First-principles data

InGa<sub>4</sub>P<sub>5</sub> [I-4] was studied in MACE-MPA-0 (machine-learned potential), where its VRH shear modulus G equals 40.56 GPa, its Young's modulus (Voigt–Reuss–Hill average) equals 103.7 GPa, its C11 equals 125.0 GPa, its C12 equals 50.74 GPa, its C13 equals 57.12 GPa and its C33 equals 122.0 GPa. Within r²SCAN, NbRu [P4/mmm] is found to have a DOS within ~0.2 eV of E<sub>F</sub> of 1.115 states/eV per atom, a mean Fermi speed of 4.797 10⁵ m/s, a VRH shear modulus G of 60.31 GPa, a Young's modulus (Voigt–Reuss–Hill average) of 167.5 GPa, a C11 of 346.9 GPa and a C12 of 205.5 GPa. Within r²SCAN, ScMn4B3O10 [Cm] is found to have a maximum local spin moment of 4.570 μ_B. Within SevenNet-0 (machine-learned potential), a free-standing 2D crystal of Mo<sub>2</sub>SSe<sub>3</sub> (uniaxial ε = +1% along the shortest lattice translation) (remark: without LO-TO splitting) is found to have a highest optical phonon frequency at Γ of 384 cm-1. Within GGA-PBEsol, KS [P63/mmc] is found to have an ε<sub>s</sub> of 6.8. orthorhombic TiNiSi (-1.5% equibiaxial strain in (010)) was studied in r²SCAN, where its DOS within ~0.4 eV of E<sub>F</sub> equals 0.485 states/eV per atom, its E(ε) − E(0) equals 5.954 meV atom⁻¹ and its average in-plane normal stress (+ tensile, − compressive) equals -4.894 GPa. TaNbS<sub>5</sub> [Amm2] (at p = 6 GPa) was studied in optB88-vdW, where its atomic volume equals 23.1 Å³ per atom. Within PET-OMAD-S (machine-learned potential), Al<sub>2</sub>PAs [R3m] is found to have a VRH shear modulus G of 38.57 GPa, a Young's modulus (Voigt–Reuss–Hill average) of 98.95 GPa, a C11 of 136.6 GPa, a C12 of 51.18 GPa, a C13 of 41.35 GPa and a C33 of 141.9 GPa. BAlAsN [P3m1] was studied in PET-OMat-S (machine-learned potential), where its incompressibility equals 137 GPa. TaZrSi2 [R-3m] (+1% biaxial strain in the (0001) plane) was studied in GGA-PBEsol, where its wavenumber of the lowest-lying optical phonon at the Brillouin zone centre (negative if imaginary) equals 146.9 cm-1. Within vdW-DF-C09, CaCuAlSb<sub>2</sub> [P3m1] (+1.5% equibiaxial strain in (0001), other strain components zero) is found to have a DOS within ~0.2 eV of E<sub>F</sub> of 0.073 states/eV per atom, an E(ε) − E(0) of 5.060 meV atom⁻¹ and an average in-plane normal stress (+ tensile, − compressive) of 2.056 GPa. MgSn<sub>2</sub>CdS<sub>4</sub> [Cmmm] (at p = 8 GPa) was studied in r²SCAN, where its DOS within ~0.2 eV of E<sub>F</sub> equals 0.136 states/eV per atom. In experiments on As2Te3 (C2/m), the band gap is 1.0 eV (monoclinic, 0 K). As<sub>2</sub>Te<sub>3</sub> [C2/m] was studied in HSE, where its theoretical E<sub>gap</sub> equals 0.55 eV. Hf<sub>2</sub>SnPtS<sub>8</sub> [P2/m] (uniaxially strained by -2.4% along [100]) was studied in PBE+D3(BJ), where its conduction-band effective mass equals 0.46 mₑ. CoCrF<sub>4</sub> [Cmmm] was studied in GGA-PBE, where its atomic volume equals 12.2 Å³ per atom. Within GGA-PBE, a free-standing 2D crystal of MoTe<sub>2</sub> (remark: without LO-TO splitting) is found to have a highest optical phonon frequency at Γ of 276 cm-1. Hg<sub>2</sub>Zn<sub>5</sub>S<sub>6</sub>Te [R3m] (-1% equibiaxial strain in (0001)) was studied in r2SCAN+D3(BJ), where its atomic volume equals 21.9 Å³ per atom. PbGeSSe [Pmm2] was studied in DFT-LDA (remark: doubtful: it includes the strain energy of another functional's geometry), where its formation enthalpy equals -0.41 eV/atom. TiVO<sub>4</sub> [Cmmm] (uniaxially strained by -1% along [010]) was studied in RPBE, where its magnetic moment equals 0.17 μB/atom. Within PET-OMat-S+D3(BJ) (machine-learned potential), SnCdTe<sub>2</sub> [R3m] (+4.5% shear, axes [1-100] and [11-20]) is found to have an E(ε) − E(0) of 2.050 meV atom⁻¹ and a τ of 0.421 GPa. Within GGA-PBEsol, SnSi2 [I4/mmm] (-0.75% biaxial strain in the (110) plane) is found to have a lattice parameter along the a axis of 3.325 Å, a lattice parameter c of 10.09 Å, a ρ<sub>calc</sub> of 5.207 g cm⁻³, an average nearest-neighbor distance of 2.658 Å, a smallest first-neighbour distance of silicon of 2.504 Å and a longest Si bond length in the first coordination shell of 2.524 Å. Within DFT-LDA, MnVS<sub>4</sub> [P-6m2] (remark: doubtful: it includes the strain energy of another functional's geometry) is found to have a formation enthalpy of -0.92 eV/atom. Within PET-MAD-S 1.6 (machine-learned potential), Sc<sub>2</sub>AlBN<sub>4</sub> [Cm] is found to have a formation enthalpy of -1.37 eV/atom. KNiPS<sub>4</sub> [P4<sub>2</sub>/mnm] was studied in r²SCAN, where its conduction-band effective mass equals 1.04 mₑ. Within r²SCAN, Li<sub>2</sub>BiNbO<sub>6</sub> [R-3] (-1% equibiaxial strain in (0001)) is found to have a hole effective mass m<sub>h</sub>* harmonically averaged over directions of 2.064 mₑ. Within DFT-LDA, PbHgSSe [R3m] (at p = 4 GPa) is found to have a theoretical E<sub>gap</sub> of 0.00 eV. Within GGA-PBE, MnZnTe<sub>2</sub> [R-3m] is found to have an incompressibility of 50 GPa. Within LAK, a free-standing 2D crystal of BiSbCl<sub>6</sub> is found to have an ionisation energy of 7.36 eV. Measurements on Hf2SSe3 (alloy, P-3m1) find a band gap of 1.35 eV (300 K, optical absorption edge). Hf<sub>2</sub>SSe<sub>3</sub> [P3m1] was studied in HSE06@PBE, where its theoretical E<sub>gap</sub> equals 1.02 eV. GeSiO<sub>4</sub> [Fmmm] was studied in r²SCAN, where its formation enthalpy equals -2.34 eV/atom. Within r²SCAN, Rb2TeI6 [Fm-3m] is found to have a ρ<sub>calc</sub> of 4.321 g cm⁻³, an average nearest-neighbor distance of 3.218 Å, a lattice parameter along the a axis of 11.77 Å and an average nearest-neighbor distance at the 6-coordinate Te site of 2.948 Å. Within MACE-MPA-0 (machine-learned potential), La<sub>2</sub>ScMo [Pmm2] (remark: doubtful: it relaxed to a cell whose proportions differ from the given one's by over 8%) is found to have an atomic volume of 26.4 Å³ per atom.